Computed values

Task: estimate the r2SCAN0 result for orthorhombic NbCuK2S4 (Fddd, no. 70).
Answer: calculated min. direct gap 4.13 eV

Q: What does DFT (PBE) give for B2 NiTi (Pm-3m, no. 221)?
A: The ΔE_f is -0.36 eV/atom.
In the lab, NiTi (Pm-3m) shows a formation enthalpy of -15.9 kcal/mol (CsCl type, 298 K).

Q: What does r2SCANh give for tetragonal Be4B (P4/nmm, no. 129)?
A: The lattice parameter a is 3.342 Å and the lattice constant c is 7.020 Å.
Experiment gives it a = 3.365, c = 7.05 Å (tetragonal).

Task: estimate the OFR2 result for antifluorite Na2Se (Fm-3m).
Answer: lattice parameter a 6.713 Å
In the lab, it shows a = 6.809 Å (antifluorite).

Q: What does revPBE+D3 give for pyrite-type PtSb2 (Pa-3, no. 205)?
A: The volume per atom is 22.2 Å³/atom.
As measured, it has a volume of 22.28 Å³/atom (diffraction).

Task: estimate the HSE06+D3 result for rhombohedral Fe2YbO4 (R-3m, no. 166) (remark: D3 may have made this false).
Answer: spin moment at the Yb site 0.98 μ_B, spin moment at the Fe site 3.87 μ_B and spin moment at the O site 0.20 μ_B

Task: estimate the DFT (PBE) result for γ-Ni2SiO4.
Answer: effective isotropic shear modulus μ 87.2 GPa, E_iso 228 GPa, polycrystalline Poisson's ratio ν 0.308, elastic modulus C11 320 GPa, elastic modulus C12 137 GPa and elastic modulus C13 137 GPa
As measured, it has a shear modulus of 106 GPa (spinel, single crystal, 298 K), a C11 of 366 GPa (spinel, single crystal, 298 K) and a C12 of 155 GPa (single crystal, 293 K, Brillouin spectroscopy). As measured, Ni2SiO4 (olivine, Pnma) has a Poisson's ratio of 0.29 (single crystal, 298 K, Hill average of single-crystal constants, Brillouin scattering).

Q: What does PBE+D3 give for orthorhombic RhCeAs (Pnma, no. 62)?
A: The ΔE_f is -1.13 eV/atom.

Task: estimate the r2SCAN+D3 result for dhcp La (P63/mmc).
Answer: spin moment at the La site 0.00 μ_B

Q: What does vdW-DF-cx give for orthorhombic CdTmCsTe3 (Cmcm, no. 63)?
A: The volume per atom is 35.6 Å³/atom.
In the lab, it shows a volume of 36.54 Å³/atom (293 K, diffraction).

Task: estimate the HSE06+D3 result for Ni2NbSn (Fm-3m).
Answer: volume per atom 13.8 Å³/atom
In experiments on it, the volume is 14.58 Å³/atom (diffraction).

Task: estimate the r2SCAN0 result for roquesite (InCuS2).
Answer: calculated VBM–CBM gap 2.24 eV
In experiments on it, the band gap is 1.5 eV (chalcopyrite, 298 K).

Task: estimate the MS2 result for Cr3Si (Pm-3n).
Answer: effective isotropic shear modulus μ 167 GPa, E_iso 416 GPa, polycrystalline Poisson's ratio ν 0.242, elastic modulus C11 541 GPa, elastic modulus C12 133 GPa and elastic modulus C13 133 GPa
In the lab, it shows a shear modulus of 137 GPa, a Young's modulus of 342 GPa (single crystal, Voigt-Reuss mean of ultrasonic elastic constants), a Poisson's ratio of 0.286, a C11 of 416 GPa and a C12 of 98.7 GPa.

Task: estimate the r2SCAN meta-GGA result for cubic SnZrPd2 (Fm-3m, no. 225).
Answer: binding energy per atom relative to free atoms 5.02 eV/atom

Task: estimate the r2SCAN+D3 result for AlB2-type MgB2.
Answer: effective isotropic shear modulus μ 133 GPa, E_iso 311 GPa, polycrystalline Poisson's ratio ν 0.170, elastic modulus C11 459 GPa, elastic modulus C12 52.9 GPa and elastic modulus C13 35.1 GPa
Experiment gives MgB2 (P6/mmm) a shear modulus of 115.6 GPa (polycrystal, 295 K, resonant ultrasound spectroscopy), a Young's modulus of 272.5 GPa (ceramic, resonant ultrasound spectroscopy) and a Poisson's ratio of 0.183 (ceramic, resonant ultrasound spectroscopy).

Task: estimate the DFT (PBEsol) result for corundum-type Ti2O3 (R-3c).
Answer: bulk elastic modulus 232 GPa
In the lab, it shows a bulk modulus of 206 GPa (powder, synchrotron X-ray diffraction in a diamond anvil cell).

Q: What does DFT (PBE) give for mcconnellite (CrCuO2)?
A: The volume per atom is 11.0 Å³/atom.
When CrCuO2 (R-3m) is measured, the volume is 10.91 Å³/atom (diffraction).

Q: What does r2SCAN+D3 give for hexagonal GaCr2C (P63/mmc, no. 194)?
A: The ΔE_f is -0.12 eV/atom.

Task: estimate the optB86b-vdW result for Na2IrO3 (C2/m) (remark: without LO-TO splitting).
Answer: highest phonon wavenumber at q = 0 (without LO–TO splitting) 531 1/cm

Task: estimate the r2SCAN0 result for rhombohedral AsI3 (R-3, no. 148).
Answer: volume per atom 44.1 Å³/atom
In experiments on AsI3 (R-3), the volume is 40.19 Å³/atom (diffraction).

Task: estimate the rev-vdW-DF2 result for orthorhombic HgBa2S5 (Pnma, no. 62).
Answer: ΔE_f -1.25 eV/atom

Q: What does r2SCAN meta-GGA give for hcp Tb (P63/mmc)?
A: The effective isotropic shear modulus μ is 26.8 GPa, the E_iso is 66.0 GPa, the polycrystalline Poisson's ratio ν is 0.232, the elastic modulus C11 is 79.9 GPa, the elastic modulus C12 is 25.9 GPa and the elastic modulus C13 is 20.2 GPa.
In experiments on it, the shear modulus is 22.7 GPa (alpha, hcp, 300 K), the Young's modulus is 58.6 GPa, the Poisson's ratio is 0.258 (single crystal, Hill average of measured single-crystal constants), the C11 is 69.2 GPa (hexagonal, single crystal, 298 K), the C12 is 24.32 GPa (α, hcp, single crystal, 300 K, adiabatic) and the C13 is 21.8 GPa (hexagonal, single crystal, 298 K).

Task: estimate the revPBE result for LiMgPO4 (Pnma).
Answer: ΔE_f -2.40 eV/atom

Q: What does HSE06 hybrid DFT give for matlockite-type BiOBr?
A: The ΔE_f is -1.11 eV/atom.
In the lab, it shows a formation enthalpy of -297 kJ/mol.

Q: What does rVV10 give for monoclinic Nb2CuTl3Se12 (P21/c, no. 14)?
A: The volume per atom is 27.5 Å³/atom.
Experimentally, it has a volume of 26.09 Å³/atom (175 K, diffraction).

Task: estimate the DFT (PBE) result for rock-salt YS (Fm-3m, no. 225).
Answer: ΔE_f -2.03 eV/atom

Q: What does PBEsol-1/2 give for tetragonal SnGa4Ba4Se12 (P-421c, no. 114) (structure relaxed with r2SCAN+rVV10)?
A: The calculated VBM–CBM gap is 2.05 eV.
In experiments on it, the band gap is 2.16 eV (tetragonal).

Task: estimate the DFT-LDA result for B32 InLi.
Answer: longitudinal sound velocity 3.50 km/s, transverse sound velocity 1.77 km/s and Debye temp. 208 K

Q: What does G₀W₀@r2SCAN give for orthorhombic Ta3N5 (structure from r2SCAN relaxation)?
A: The calculated min. direct gap is 2.45 eV.

Task: estimate the DFT (PBE) result for orthorhombic Rb3Ti3O20P5 (Pca21, no. 29).
Answer: lattice parameter a 18.634 Å, unit cell dimension b 6.375 Å and lattice constant c 15.045 Å
In the lab, Rb3Ti3O20P5 (Pca21) shows a = 18.297, b = 6.304, c = 14.794 Å (orthorhombic, single crystal, 296.15 K, single-crystal XRD, on the paper's own axes).

Q: What does MS2 give for tetragonal FeTe (P4/nmm)?
A: The spin moment at the Fe site is 1.96 μ_B.
Experimentally, FeTe (P4/nmm) has an ordered moment of 2 μB (for Fe).

Q: What does LAK give for cotunnite-type CaH2?
A: The lattice parameter a is 5.919 Å, the unit cell dimension b is 3.564 Å and the lattice constant c is 6.801 Å.
In the lab, it shows a = 5.995, b = 3.598, c = 6.806 Å (293 K, diffraction, on the paper's own axes).